DFT results

crystal, symmetry, case, measured, functional, result
chalcopyrite-type CuPN2, -, -, -, r2SCAN+rVV10, formation energy -0.3 eV/atom
Hf3TaNi4AlSn3, P-42m, -, -, r2SCAN, bulk modulus 145 GPa
Ni2SbTe2, P63/mmc, -, volume 20.63 Å³/atom (diffraction), r2SCAN+rVV10, volume 21 Å³/atom
B2 VRu, Pm-3m, nonmagnetic calculation, -, r2SCAN, formation energy -0.3 eV/atom
NiIrO4, Cmmm, -, -, r2SCAN, volume 10 Å³/atom
Sc3Nb2InB8Sb, P3m1, -, -, r2SCAN, net magnetic moment 0.0 μB/atom
FeAl5B3As8O32(AsO4), C2, "neutral V_O defect, O-rich conditions", -, r2SCAN+U, formation energy 2.5 eV
CsLaCo2Ni2Ge4, P-4m2, -, -, r2SCAN, volume 21 Å³/atom